Formula; Symmetry; System; Method; Remark; Result; expt.
ReTaSi₄; P1̄, No. 2; -; LAK; -; DOS within ~0.4 eV of E_F 0.174 states/eV per atom; -
MoNbSe₃Te; P3m1, No. 156; -; r2SCAN+D3(BJ); -; "a 3.429 Å; c-axis length 13.23 Å"; -
In₂NAs(112̄0); R3m, No. 160; 5.8 Å film; PW91; -; EA 4.5 eV; -
AlTh₂(101); I4/mcm, No. 140; 6.7 Å film; r2SCAN+SOC; -; E_vac − E_F 3.2 eV; -
SnTiHf₂S₈; Cm, No. 8; -; PBE+D3(BJ); -; electron band mass 0.52 m₀; -
ReMo₂S₅Se; Cm, No. 8; sheet, 2 layers; PBE+D3(BJ); -; cleavage energy E_cl 0.6 J m⁻²; -
Ga₂Ta₃(100); P4/mbm, No. 127; 3.4 Å film; PBEsol; -; DOS within ~0.2 eV of E_F 0.988 states/eV per atom; -
ordered YScAl₀.₅In₀.₅N₃; Cm, No. 8; -; PBEsol; -; electron band mass 0.33 m₀; -
YAl3O6; R3; -; LDA; -; "a 4.979 Å; c-axis length 13.03 Å"; -
ordered Mg₀.₈Cd₀.₂O; Immm, No. 71; -; PBE; -; volume 11 A^3/atom; -
zincblende boron phosphide; -; -; PBEsol; doubtful; static ε_r 9; static permittivity 11 (zincblende, 300 K)
Li3InGa; -; (11-20) film, about 9 Å thick, with Cd for the outermost In; RPBE; -; DOS within ~0.2 eV of E_F 0.370 states/eV per atom; -
HgGeNAs(112̄0); P3m1, No. 156; 5.8 Å film; TPSS; doubtful: it includes the strain energy of another functional's geometry; γ_surf 0.4 J m⁻²; -
SnGeSi; Imm2; (100) surface, 8.2 Å film, hydrogen-capped; PBE; -; EA 3.5 eV; -
BiSbSeTe₂(010); Cm, No. 8; 4.3 Å film; TPSS; -; calculated VBM–CBM gap 1.3 eV; -
lithium cuprate(010); Immm, No. 71; 5.5 Å film; PBE; -; E_vac − E_F 3.1 eV; -
FeCo; P6̄m2, No. 187; -; EAM (force field); -; volume 11 A^3/atom; FeCo (Pm-3m): volume 11.66 Å³/atom (diffraction)
GaIn₂Sb₃(100); I4̄m2, No. 119; 4.6 Å film; PBE+D3; -; EA 4.0 eV; -
ordered ZnSn₀.₂₅Ge₀.₇₅O₃; Cm, No. 8; -; PBEsol; doubtful: it includes the strain energy of another functional's geometry; ΔE_mix vs. Ibam ZnGeO₃ and Ibam ZnSnO₃ 1.656 meV atom⁻¹; -
wurtzite cadmium telluride; P6₃mc, No. 186; under -3% of biaxial strain in the (0001) plane; PBE; -; "a 4.535 Å; c-axis length 7.838 Å"; unstrained CdTe (wurtzite, P63mc): a = 4.57, c = 7.47 Å (298 K)
BiSb3Te6; Pm; sheet, 1 layer; PBE+D3(BJ); -; cleavage energy E_cl 0.5 J m⁻²; -
MoTiN₂; P3̄m1, No. 164; substitutional carbon impurity at the nitrogen site (C_N), 1 in 18; PBE; -; DOS within ~0.4 eV of E_F 0.391 states/eV per atom; -
PtPdSi; Pm, No. 6; -; PBEsol; -; DOS within ~0.4 eV of E_F 0.193 states/eV per atom; -
SnSi₂Ge₃(010); Imm2, No. 44; 18.0 Å film, hydrogen-capped; PBEsol; doubtful: it includes the strain energy of another functional's geometry; surface formation energy with respect to the bulk and H₂ molecules 0.260 J m⁻²; -
KAlSiO4; P31c; Ge substituting for Si, 1 in 6; r2SCAN; -; ΔE_sub 4.0 eV; -
GeBiSbTe₄; R3m, No. 160; sheet, 1 layer; vdW-DF-cx; doubtful; EA 4.8 eV; -
ordered Ge₀.₅Si₂.₅N₄; I4̄, No. 82; neutral vacant silicon site (Vac_Si) (site 2 of 2), 28-atom cell; PBE; -; "total spin magnetic moment of the cell 4 μ_B; largest local spin magnetic moment μ_spin 0.480 μ_B"; -
ordered NaMgSb₀.₂₅P₀.₇₅; Cm, No. 8; -; PBEsol; -; enthalpy of formation -0.4 eV per atom; -
Sc6CdIn; P-6m2; W substituting for Sc (site 2 of 2), 1 in 18; r2SCAN; -; ΔE_sub 1.1 eV; -
SnSSe; C2/m, No. 12; sheet, 1 layer; HSE06; -; IP 6.7 eV; -
SnZrS₄; P2/m, No. 10; -; PBE+D2; doubtful: it includes the strain energy of another functional's geometry; enthalpy of formation -0.9 eV per atom; -
ordered W₀.₅Mo₀.₅Te₂; C2/m, No. 12; sheet, 2 layers; HSE06@PBE; -; IP 4.8 eV; -